{"compound": "YSc2Sb", "space_group": "No. 63", "method": "r2SCAN+rVV10", "elongation of the equilibrium crystal shape": 1.01, "equilibrium morphology flatness": 1.1, "relative area of the most exposed facet family in the Wulff construction [%]": 46, "Wulff-shape surface energy Σγ_hkl A_hkl/ΣA_hkl [J m-2]": 1.22, "ΔE_f (5 nm particle) [eV/atom]": -0.510, "Wadell sphericity of the Wulff polyhedron": 0.94}
{"compound": "pseudobrookite-type Al2TiO5", "method": "DFT-HSE06", "theoretical E_g [eV]": 4.75}
{"compound": "Ti2NbMo2(12-35)", "space_group": "No. 166", "method": "DFT-r2SCAN", "surface energy σ [J m-2]": 2.62}
{"compound": "Nb2MoO6", "space_group": "P42/mnm", "method": "r2SCAN+rVV10", "magnetic moment per atom [μB/atom]": 0.00}
{"compound": "Rb2TeSe4", "space_group": "No. 12", "method": "DFT-HSE06", "theoretical smallest direct gap [eV]": 1.83, "theoretical fundamental gap including spin–orbit effects [eV]": 1.67}
{"compound": "HfPd6Sn", "space_group": "No. 123", "method": "BEEF-vdW", "ρ_calc [g/cm³]": 11.65, "ΔE vs. competing phases [meV per atom]": -1, "electronic DOS g(E_F) [per eV per atom]": 0.19}
{"compound": "CuAlSnSe4", "space_group": "I-4", "system": "(100) surface", "method": "DFT-r2SCAN", "ionization potential [eV]": 5.65}
{"compound": "Ba16Mn7GeO32", "space_group": "No. 12", "method": "r2SCAN+U", "remark": "the magnetic order is undecided", "magnetic moment per atom [μB/atom]": 0.05}
{"compound": "tetragonal CeC2", "space_group": "No. 139", "experiment": "density = 5.59 g/cm³ (CaC2 type)", "method": "r2SCAN+rVV10", "ρ_calc [g/cm³]": 5.97, "ΔE vs. competing phases [meV per atom]": 13, "cohesion energy [eV/atom]": 6.89, "electronic DOS g(E_F) [per eV per atom]": 0.58}
{"compound": "FeB-type ZrGe(110)", "method": "DFT-r2SCAN", "ΔE_ads of undissociated H2 at the r²SCAN level [eV]": -0.35}
{"compound": "HfZr3N4(201)", "space_group": "No. 65", "method": "the study of adsorption in HSE06 (starting from r2SCAN's structures)", "E_ads(H) from HSE06 [eV]": -0.41, "E_ads(Cl) from HSE06 [eV]": -2.39, "E_ads(H) − E_ads(Cl) (HSE06) [eV]": 1.98}
{"compound": "MgZn3Te4", "space_group": "P-4m2", "system": "(001) surface", "method": "r2SCAN+rVV10", "surface energy σ [J m-2]": 0.53}
{"compound": "ScAsTe", "space_group": "Pnma", "method": "r2SCANh", "enthalpy of formation [eV/atom]": -1.13}
{"compound": "Cs7MgPd4I24", "space_group": "No. 8", "method": "DFT-r2SCAN", "ρ_calc [g/cm³]": 4.86, "ΔE vs. competing phases [meV per atom]": 45, "cohesion energy [eV/atom]": 2.37, "electronic DOS g(E_F) [per eV per atom]": 0.08}
{"compound": "CaLaCrVO6", "space_group": "No. 7", "method": "r2SCAN+U (on a learned potential's structures, which DFT didn't relax again where its forces were small, with any size correction from that potential's own relaxations)", "remark": "here with no correction for the supercell's size", "E_m (O vacancy, 3D) [eV]": 0.97}
{"compound": "Sr2GdMoO6", "space_group": "No. 14", "method": "r2SCAN+U", "magnetic moment per atom [μB/atom]": 0.00}
{"compound": "L21 Cu2MnAl", "experiment": "bulk modulus = 109.9 GPa (300 K, from the elastic constants measured by Michelutti et al.)", "method": "DFT-r2SCAN", "bulk modulus B_0 [GPa]": 131}
{"compound": "CrSi2-type TaGe2", "system": "compare: mixture", "method": "LDA against the same mixture relaxed again", "energy above the competing phase assemblage in the local-density approximation [meV per atom]": -89}
{"compound": "BaPd2Bi2", "space_group": "P21/m", "method": "DFT-HSE06", "theoretical E_g [eV]": 0.00}
{"compound": "La4Cu3Si", "space_group": "Pmm2", "method": "DFT-r2SCAN", "ρ_calc [g/cm³]": 6.31, "ΔE vs. competing phases [meV per atom]": 45, "cohesion energy [eV/atom]": 4.31, "electronic DOS g(E_F) [per eV per atom]": 0.84}
{"compound": "Y6GaSi2", "space_group": "No. 71", "method": "DFT-r2SCAN", "average vacancy-set energy [eV]": 1.58}
{"compound": "MgTiN2", "space_group": "No. 155", "method": "DFT-r2SCAN", "mean atomic volume [Å3/atom]": 9.8}
{"compound": "Fe2Co3Si", "space_group": "Cmmm", "method": "DFT-r2SCAN", "average vacancy-set energy [eV]": 1.44}
{"compound": "HfTi2", "space_group": "P6/mmm", "method": "DFT-r2SCAN", "mean atomic volume [Å3/atom]": 19.1}